Calculations on WTi2IrO8 (Cmm2) (+1.5% uniaxial strain along [001], other dimensions held) with DFT-LDA yield a DOS within ~0.4 eV of EF of 0.265 states/eV per atom.

Calculations on Hf4ZrS8Te2 (C2/m) (at 0.5 GPa) with rev-vdW-DF2 yield a DOS within ~0.4 eV of EF of 0.201 states/eV per atom.

With DFT (PBEsol), we obtain for Zr3NbMg2C2 (P3m1) (P3m1 order with 17% unlike pairs) a DOS within ~0.4 eV of EF of 0.740 states/eV per atom.

With DFT (PBEsol), we obtain for Nb3W6Mo2 (C2/m) a DOS within ~0.4 eV of EF of 0.455 states/eV per atom, a Voigt–Reuss–Hill shear modulus of 122.1 GPa, a VRH-averaged elastic modulus E of 319.3 GPa, a Poisson's ratio νH in the Hill approximation of 0.308, a vL (polycrystal) of 5.444 km/s and a shear sound speed (polycrystalline) of 2.870 km/s.

With DFT (PBEsol), we obtain for Ta11W (Cmmm) (+4.5% biaxial strain in the (001) plane, other dimensions held) a DOS within ~0.4 eV of EF of 1.327 states/eV per atom, a strain energy Es of 93.52 meV/atom and an average of the two in-plane principal stresses (tension taken as positive) of 17.32 GPa.

Calculations on Mn4Co8SnPb3 (Pm-3m) (+1.6% uniaxial strain along [001]) with r2SCAN meta-GGA yield a DOS within ~0.4 eV of EF of 0.601 states/eV per atom, a spin polarization near EF of -11.18 % and a maximum site-projected spin moment of 3.590 μB.

With r2SCAN meta-GGA, we obtain for Y4GeBiSe2 (Imma) (at 1.5 GPa) a DOS within ~0.4 eV of EF of 0.264 states/eV per atom.

Calculations on CoRh6Ni (I4/mmm) (on the lattice of CoRh6Pt) with r2SCAN meta-GGA yield a DOS within ~0.4 eV of EF of 1.272 states/eV per atom, a spin polarization near EF of -14.88 % and a maximum site-projected spin moment of 2.223 μB.

Experiment gives LuNiO3 (Pnma) an ordered moment of 1.4 μB (for Ni, the larger of two Ni sites' moments, at 2 K, by neutron diffraction, on a powder). With r2SCAN meta-GGA, we obtain for lutetium nickelate (Pnma) (+6.75% shear strain between [010] and [100]) a DOS within ~0.4 eV of EF of 0.135 states/eV per atom, a spin polarization near EF of 98.76 %, a maximum site-projected spin moment of 0.986 μB, a strain energy Es of 16.25 meV/atom and a shear component of the stress tensor of 7.560 GPa.

Calculations on Ni5Ag3In4 (P3m1) (+4.5% uniaxial strain along [11-20]) with r2SCAN meta-GGA yield a DOS within ~0.4 eV of EF of 0.585 states/eV per atom and a uniaxial stress σ (positive in tension) of 2.227 GPa.

With PBEsol+SOC, we obtain for V2GaS4 (Fd-3m) (remark: not the ground state; doubtful: the average over energy may be far from the value at the Fermi level itself, and can even change the other way) a DOS within ~0.4 eV of EF of 0.695 states/eV per atom.

Calculations on Sr4Ir4Ga2SiGe (I4mm) with HSE06 hybrid DFT yield a DOS within ~0.4 eV of EF of 0.409 states/eV per atom.

With HSE06 hybrid DFT, we obtain for TaNbPt14 (P-1) a DOS within ~0.4 eV of EF of 0.532 states/eV per atom.

With rVV10, we obtain for AuAlF5 (P4/n) (remark: doubtful: differences from other cells or methods may come from unequal k-meshes, smearings or other settings) a DOS within ~0.4 eV of EF of 0.239 states/eV per atom.

With DFT-LDA, we obtain for HgInGa4Se8 (P-42m) (+0.5% biaxial strain in the (001) plane) a DOS within ~0.4 eV of EF of 0.261 states/eV per atom.

With DFT (PBEsol), we obtain for Zr2Ti3Ge4 (P21/c) (at 4 GPa) a DOS within ~0.4 eV of EF of 0.595 states/eV per atom.

With DFT (PBEsol), we obtain for Ru3PtPdNi7 (Pmmm) (on the lattice of Fe3PtPdNi7) a DOS within ~0.4 eV of EF of 1.674 states/eV per atom.

Calculations on W2V2STe7 (P3m1) with v2-sregTM yield a DOS within ~0.4 eV of EF of 0.381 states/eV per atom, a spin polarization near EF of 4.90 % and a maximum site-projected spin moment of 1.064 μB.

With rev-vdW-DF2, we obtain for Zr2Ta2Se7Te (Pm) a DOS within ~0.4 eV of EF of 0.428 states/eV per atom.

Calculations on CdGd3O (R-3m) with HSE06 hybrid DFT yield a DOS within ~0.4 eV of EF of 0.504 states/eV per atom and a maximum site-projected spin moment of 7.109 μB.

Calculations on ZrV2Se4Te2 (P3m1) (no spin) with r2SCAN+rVV10 yield a DOS within ~0.4 eV of EF of 0.698 states/eV per atom.

Calculations on Nb3AlN2 (P63/mmc) with DFT (PBEsol) yield a DOS within ~0.4 eV of EF of 0.555 states/eV per atom, a Voigt–Reuss–Hill shear modulus of 100.6 GPa, a VRH-averaged elastic modulus E of 262.1 GPa, a C11 of 326.8 GPa, a C12 of 177.2 GPa and a C13 of 156.9 GPa.

With optB88-vdW, we obtain for Sr3NiBi2O9 (P-3m1) a DOS within ~0.4 eV of EF of 0.225 states/eV per atom.

Calculations on HfNbMo2S8 (P-6m2) with vdW-DF3-opt1 yield a DOS within ~0.4 eV of EF of 0.291 states/eV per atom.